WC gives tetragonal MgPt₂Ga [I4/mmm] a DOS within ~0.2 eV of EF of 0.212 states/eV per atom, a Fermi-surface average of vF of 10.79 10⁵ m/s, a polarization-averaged intraband plasma energy of 6.781 eV, an unscreened plasma energy in the basal plane of 5.234 eV, a c-axis unscreened plasma energy of 9.119 eV and a ρ0λ averaged over transport directions of 12.30 10⁻¹⁶ Ω m².
DFT-LDA gives orthorhombic ordered Nb₀.₅Ta₁.₅Si [Fmm2] (remark: doubtful: it includes the strain energy of another functional's geometry) a ΔEf of -0.6 eV/atom.
DFT (r2SCAN) gives rhombohedral CsAcOSe [R3m] a harmonic average of the effective mass of holes over crystal directions of 1.064 m₀.
In experiments on B6Si (Pm-3m), the volume is 10.06 Å³/atom (diffraction). hybrid DFT (HSE06) gives rhombohedral B₆Si [R-3m] a mean atomic volume of 9 A^3/atom.
DFT (PBEsol) gives tetragonal Ba₂SrSc [P4mm] an elastic stiffness c13 of 10.85 GPa, an elastic stiffness c33 of 17.63 GPa, an elastic stiffness c44 of 13.64 GPa, a polarization-averaged intraband plasma energy of 2.034 eV, an unscreened plasma energy in the basal plane of 2.049 eV and a c-axis unscreened plasma energy of 2.006 eV.
hybrid DFT (HSE06) gives tetragonal AgBiOSe [P4/nmm] ((110) biaxial strain, ε = +1.5%) a strain component in the direction normal to (110) of -0.911 %.
DFT (r2SCAN) predicts that monoclinic Ba₂AgAuO₄ [C2/m] has a mean atomic volume of 18 A^3/atom.
Measurements on unstrained Hf3N4 (I-43d) find a volume of 10.75 Å³/atom (diffraction). hybrid DFT (HSE06) predicts that cubic Hf₃N₄ (under uniaxial strain of +3% in the [110] direction) has a mean atomic volume of 11 A^3/atom.
MS2 predicts that monoclinic CuZnAlSe₃ [Cm] has a calculated Eg of 0.9 eV.
MS-PBEl predicts that cubic RhGa [Pm-3m] (lattice fixed to that of CoGa) has a calculated Eg of 0.0 eV.
r²SCAN+rVV10 gives tetragonal ScNi₂Al [P4/mmm] a DOS within ~0.2 eV of EF of 0.606 states/eV per atom and a Fermi-surface average of vF of 4.697 10⁵ m/s.
DFT (PBEsol) gives tetragonal YOs₂Al₂B [P4/mmm] a bulk elastic modulus of 172 GPa.
MACE-MPA-0 (machine-learned potential) gives monoclinic SiO₂ [P2₁/c] ((100) biaxial strain, ε = +0.75%) a strain energy per atom of 0.355 meV/atom and an average in-plane stress (tensile positive) of 0.477 GPa.
DFT (r2SCAN) predicts that NbTi4Mo [P3m1] has a DOS within ~0.2 eV of EF of 1.370 states/eV per atom, a polarization-averaged intraband plasma energy of 3.233 eV, an unscreened plasma energy in the basal plane of 3.253 eV, a c-axis unscreened plasma energy of 3.193 eV, a ρ0λ averaged over transport directions of 12.81 10⁻¹⁶ Ω m² and an in-plane ρλ product of 12.51 10⁻¹⁶ Ω m².
sX-LDA gives CaC₂-II a calculated min. direct gap of 3.649 eV.
DFT (PBEsol) gives tetragonal Ga₂Te₃ [I4₁md] (ε_biax = +1.5% in the (001) plane, all other strains zero) (remark: doubtful) a static relative permittivity of 11.
r²SCAN+SOC predicts that tetragonal Pt₂ZnCu₅ [I4/mmm] has a ΔEf of -0.2 eV/atom.
DFT (r2SCAN) predicts that tetragonal MgCdPbZnSe₄ [I-4] (under uniaxial strain of +2% in the [110] direction) has a unit-cell parameter c of 11.63 angstrom, a density of 5.237 g/cc, a mean NN distance of 2.560 angstrom, a shortest Se–X distance (X in the first shell) of 2.457 angstrom, a longest Se–X distance (X = first-shell neighbor) of 2.957 angstrom and a mean strain normal to the load axis of -1.009 %.
DFT (PBEsol) predicts that tetragonal HfZrMo₂Si₂ [I4mm] has an elastic stiffness c33 of 343.1 GPa, an elastic stiffness c44 of 86.40 GPa and an isotropic Poisson ratio (VRH) of 0.386.
MACE-MPA-0 (machine-learned potential) predicts that monoclinic Y₄Zr₃ScP₄ [C2/m] has a ΔEf of -1.1 eV/atom.
DFT (PBEsol) predicts that rhombohedral MgPb₃SnSe₅ [R3m] has a mean atomic volume of 26 A^3/atom.
DFT (PBEsol) gives Ta2CuRuNi2Ga2 [C222] a mean atomic volume of 14 A^3/atom.
DFT-LDA predicts that AlSiCN [P3m1] (+2.4% biaxial strain in the (0001) plane, other dimensions held) (remark: without LO-TO splitting) has a highest Γ-point phonon frequency of 755 cm⁻¹.
MACE-MPA-0+D3(BJ) (machine-learned potential) gives rhombohedral CsPbBr₃ [R-3c] ((0001) biaxial strain, ε = -1.5%) a strain energy per atom of 1.799 meV/atom and an average in-plane stress (tensile positive) of -0.463 GPa.
SOGGA gives rhombohedral Na₂ScO₆Br [R-3] a mean atomic volume of 11 A^3/atom.
DFT (r2SCAN) predicts that Mg2SnZn2O5 [R3m] has a frequency of the lowest Γ-point optical mode (negative values denote imaginary frequencies) of 20.19 cm⁻¹.
DFT (PBEsol) gives MgAl2GeO6 [R3] a mean atomic volume of 9 A^3/atom.
DFT (PBEsol) gives trigonal TaVC [P31m] a mean atomic volume of 12 A^3/atom.
OFR2 predicts that cubic CaHfIrAl [F-43m] has a ΔEf of -0.5 eV/atom.
r²SCAN+rVV10 gives tetragonal LaAuGa₆ [P4/mmm] ((100) biaxial strain, ε = +1%) a DOS within ~0.2 eV of EF of 0.250 states/eV per atom.
PET-OMat-S (machine-learned potential) gives tetragonal TiMo₇ [P4/mmm] ((001) biaxial strain, ε = -1%) (remark: without LO-TO splitting) a highest Γ-point phonon frequency of 288 cm⁻¹.
As measured, unstrained TaNO (C2/m) has a smallest direct gap of 2.59 eV (powder, optical). HISS+SOC predicts that TaNO [C2/m] (-1.5% uniaxial strain along [001]) has a calculated min. direct gap of 4.248 eV.